First-principles data

Within HSE, the (010) surface of Y6BiSe5 (C2/m) (6.1 Å thick film) is found to have a computed bandgap energy of 0.00 eV. Within MS1, the (001) surface of TiCuB (Cmcm) (7.5 Å film) is found to have a work function of 3.95 eV. Within GGA-PBEsol, the (101) surface of Nb5VW4 (P4/mmm) (9.4 Å thick film) is found to have an electronic DOS in a window of about ±0.2 eV centered on the Fermi energy of 0.975 states/eV per atom. Within r2SCAN+SOC, a neutral vacant P site in CaPt3P (Pm) (30 atoms per supercell) is found to have an electronic DOS in a window of about ±0.4 eV centered on the Fermi energy of 0.335 states/eV per atom. A neutral Hf vacancy in HfZrO4 (I41md) (24-atom cell, from the pure elements) was studied in HSE, where its formation energy E_f equals 17.05 eV. Within HSE, a neutral vacant Si site (site 5 of 5) in Si4C (Imm2) (30 atoms per supercell) is found to have an electronic DOS in a window of about ±0.4 eV centered on the Fermi energy of 0.078 states/eV per atom. Ge substituting for In in hexagonal gadolinium indate (1 out of 6) was studied in PBEsol+SOC (remark: doubtful), where its M_tot per cell equals 41.66 μB, its max. atomic spin moment ms equals 6.733 μB and its maximum on-site orbital magnetic moment (absolute value) equals 0.025 μB. Co3Pd5 (P4/mmm) was studied in SevenNet-0 (machine-learned potential), where its formation enthalpy equals 0.06 eV atom⁻¹. Within r²SCAN, Hf substituting for Zr in CrZrCN (R3m) (with 14.3% hafnium) (remark: not the ground state) is found to have an a-axis lattice constant of 3.185 Å, a length of lattice vector c of 14.85 Å, an average bond length at the dopant site (6 nearest neighbors) of 2.246 Å and an atomic volume change ΔΩ/Ω0 of -0.314 %. Within GGA-PBEsol, Ag2HgSnSeSTe2 (Cm) is found to have a mixing energy relative to Ag2HgSnSe2Te2 and Ag2HgSnS2Te2 in the Fmm2 structure of -1.218 meV per atom. KBaMo6Te6 (P-6) was studied in optB86b-vdW (remark: doubtful), where its electronic DOS in a window of about ±0.4 eV centered on the Fermi energy equals 0.352 states/eV per atom. copper cadmium tin selenide (Fmm2) was studied in r2SCAN-L, where its mean atomic volume equals 24.9 Å^3/atom. When Cu2CdSnSe4 (I-42m) is measured, the volume is 24.26 Å³/atom (diffraction). Within LAK, Fr3KBr2Cl2 (Cmmm) (remark: doubtful) is found to have a directionally averaged hole effective mass (harmonic mean) of 1.260 m0. diiron silicide (P4/mmm) was studied in SevenNet-0 (machine-learned potential), where its formation enthalpy equals -0.38 eV atom⁻¹. When Fe2Si (phase not stated) is measured, the formation enthalpy is -77.9 kJ/mol, or -0.269 eV/atom. Within HISS, neutral interstitial Li in Rb2LiVBr6 (P-3m1) (30 atoms per supercell) is found to have a M_tot per cell of 7 μB and a max. atomic spin moment ms of 2.336 μB. Os substituting for Fe in Sc3FeC3 (Cmcm) (1 out of 4) was studied in GGA-PBEsol (remark: doubtful), where its electronic DOS in a window of about ±0.4 eV centered on the Fermi energy equals 0.572 states/eV per atom, its M_tot per cell equals 0.097 μB and its max. atomic spin moment ms equals 0.577 μB. Cd3ZnO4 (Cmmm) was studied in BLYP+D3, where its compression modulus equals 94 GPa. Within MACE-MPA-0 (machine-learned potential), Mn substituting for Pd (next to 1 Bi, 7 Pd and 3 Se) in Pd4BiSe (C2/m) (1 out of 16) is found to have a substitution energy of 0.02 eV. Within GGA-PBEsol, S substituting for F in BaMgBiF (P4/nmm) (1 in 8) is found to have a max. atomic spin moment ms of 0.088 μB. Within MS0, a neutral vacant P site in In2Ga2PSb3 (P3m1) (32-atom supercell, elemental reference states) (remark: doubtful: it includes the strain energy of another functional's geometry) is found to have a formation energy E_f of 2.37 eV. The (110) surface of lithium metasilicate (Cmc2_1) (9.3 Å thick film) was studied in GGA-PBEsol, where its conduction band minimum below the vacuum level equals 1.49 eV. Within GGA-PBEsol, the (11-20) surface of Mg2Zn3SSe4 (R3m) (6.0 Å thick film) is found to have a computed minimum vertical band gap of 2.271 eV. Within GGA-PBEsol, the (100) surface of AgCuSn (I4/mmm) (8.2 Å thick film) is found to have a surface energy of 0.96 J/m2. A neutral Hf vacancy in HfZrCSb (P63mc) (32-atom cell) was studied in r²SCAN, where its electronic DOS in a window of about ±0.4 eV centered on the Fermi energy equals 0.447 states/eV per atom.